Calculated properties

According to hybrid DFT (HSE06), aluminium nitride has a theoretical VBM–CBM gap of 5.62 eV. As measured, it has a band gap of 6.0 eV (wurtzite, 300 K).

According to DFT (r2SCAN), CaCu5-type NdPt<sub>5</sub> has an incompressibility of 201 GPa.

According to DFT (r2SCAN), As<sub>7</sub>Au<sub>8</sub>BiO<sub>32</sub> (No. 5) has a volume of 15.8 Å^3/atom.

According to hybrid DFT (HSE06), thortveitite-type scandium pyrosilicate has a theoretical VBM–CBM gap of 6.43 eV.

At the r2SCAN+rVV10 level, Tl2GeTe5 (P4/mbm) shows a magnetic moment per atom of 0.00 μ_B/atom.

According to r2SCAN+rVV10, Th6Mn23-type Fe<sub>23</sub>Lu<sub>6</sub> has a volume of 14.5 Å^3/atom.

At the DFT (r2SCAN) level, NNaS<sub>2</sub>Y<sub>2</sub> (No. 164) shows a magnetic moment per atom of 0.00 μ_B/atom.

At the G₀W₀@r2SCAN level, Rb2W(O2)4 (P21/c) shows a theoretical G0W0 band gap of 5.50 eV.

At the DFT (r2SCAN) level, IrOTi<sub>3</sub> (No. 63) shows an elongation of the equilibrium morphology of 1.1, a degree of flatness of the equilibrium particle shape of 1.03, an area fraction of the dominant facet family in the Wulff shape of 23.6 %, a weighted surface energy γ̄ (Wulff shape) of 2.09 J/m², a formation energy of a 5 nm nanoparticle of -1.379 eV/atom and an ECS sphericity of 0.95.

At the DFT (r2SCAN) level, CeFe9Si4 (#140) shows a volume of 13.2 Å^3/atom.

According to DFT (r2SCAN), CoGeLiTi (No. 216) has a magnetic moment per atom of 0.00 μ_B/atom.

At the hybrid DFT (HSE06) level, silver orthovanadate (No. 121) shows a theoretical VBM–CBM gap of 2.02 eV.

At the DFT (r2SCAN) level, NaTiBO4 (I-4) shows an elongation of the equilibrium morphology of 1.12, a degree of flatness of the equilibrium particle shape of 1, an area fraction of the dominant facet family in the Wulff shape of 61 %, a weighted surface energy γ̄ (Wulff shape) of 0.606 J/m², a formation energy of a 5 nm nanoparticle of -2.717 eV/atom and an ECS sphericity of 0.90.

According to DFT (r2SCAN), Cu<sub>2</sub>RhTi (No. 139) has a calculated density of 8.90 g/cm3, a signed distance to the hull of all other phases (positive above) of -7 meV/atom, a cohesive energy E<sub>c</sub> of 4.88 eV/atom and a DOS at the Fermi level of 0.43 per eV per atom.

At the RPBE level, the (10-10) surface of InZr3N2 (P63/mmc) shows a RPBE E<sub>ad</sub>(CO) of -1.298 eV.

At the hybrid DFT (HSE06) level, GeSeS (I212121) shows a theoretical VBM–CBM gap of 2.72 eV.

According to DFT (r2SCAN), Co<sub>5</sub>GaMn<sub>6</sub> (No. 156) has an incompressibility of 146 GPa.

According to HSE06+D3, Ga<sub>4</sub>GeSb<sub>2</sub>Te (No. 121) has a volume of 26.6 Å^3/atom.

At the hybrid DFT (HSE06) level, O<sub>11</sub>S<sub>2</sub>V<sub>2</sub> (No. 15) shows a theoretical min. direct gap of 3.53 eV.

At the DFT (r2SCAN) level, the neutral point defect Vac<sub>Pd</sub> in Pd<sub>4</sub>Zr<sub>3</sub> (No. 148) shows a total magnetic moment difference (cell with one vacancy minus perfect cell) of 0.00 Bohr magnetons.

At the DFT (r2SCAN) level, ordered Rb<sub>0.25</sub>Na<sub>0.75</sub>Ag<sub>2</sub> (No. 160) shows a magnetic moment per atom of 0.00 μ_B/atom.

At the DFT (r2SCAN) level, CeRhSb (No. 62) shows an enthalpy of formation of -1.09 eV/atom.

According to r2SCAN+rVV10, CdSb<sub>4</sub>Se<sub>7</sub> (No. 12) has an incompressibility of 34 GPa.

According to r2SCAN, with the LDA for the positron, unrelaxed, CdPt<sub>6</sub>Sc<sub>5</sub> (No. 71) (vacancy: Pt1) (remark: may be much too long) has a positron lifetime with Pt1 missing of 242 ps.

At the hybrid DFT (HSE06) level, PSbSr<sub>3</sub> (No. 14) shows a theoretical VBM–CBM gap of 1.29 eV.

According to HSE06 with spin-orbit coupling where it matters, at 300 K, ordered PbTe<sub>0.8</sub>Se<sub>0.2</sub> (No. 139) has a valence-band DOS effective mass m<sub>d</sub>* from HSE06 of 0.21 m_e.

According to r2SCAN+rVV10, ordered Zr<sub>0.75</sub>Ti<sub>0.25</sub>O<sub>2</sub> (No. 1) has an incompressibility of 202 GPa.

At the r2SCAN+rVV10 level, MnPt<sub>2</sub>Se<sub>6</sub> (No. 162) shows a theoretical difference between the minimum direct gap and the fundamental band gap of the freestanding monolayer of 0.09 eV, a single-layer E<sub>vac</sub> − E<sub>VBM</sub> (E<sub>vac</sub> − E<sub>F</sub> for a metal) of 5.71 eV, a vacuum potential step across an isolated monolayer of 0.00 eV, a theoretical bandgap difference ΔE<sub>g</sub> (isolated layer minus bulk crystal) of 0.93 eV and a total magnetic moment per area of an isolated single layer of 8.8 μB per nm².

At the DFT (r2SCAN) level, GeSe<sub>4</sub>Sr<sub>2</sub> (No. 40) shows an electronic dielectric permittivity ε<sub>el</sub> (r2SCAN meta-GGA) of 5.41.

At the DFT (r2SCAN) level, Ga<sub>5</sub>Ta<sub>2</sub>Zn (No. 115) shows a calculated density of 10.41 g/cm3, a signed distance to the hull of all other phases (positive above) of -5 meV/atom, a cohesive energy E<sub>c</sub> of 4.17 eV/atom and a DOS at the Fermi level of 0.20 per eV per atom.

At the DFT (r2SCAN) level, Sc3PbS (Cmcm) shows a volume of 21.7 Å^3/atom.

According to hybrid DFT (HSE06), CdO<sub>6</sub>Sb<sub>2</sub> (No. 162) has a theoretical VBM–CBM gap of 3.63 eV. As measured, it has an optical gap of 3.48 eV (at an unstated temperature, from a diffuse-reflectance Tauc plot, on a powder).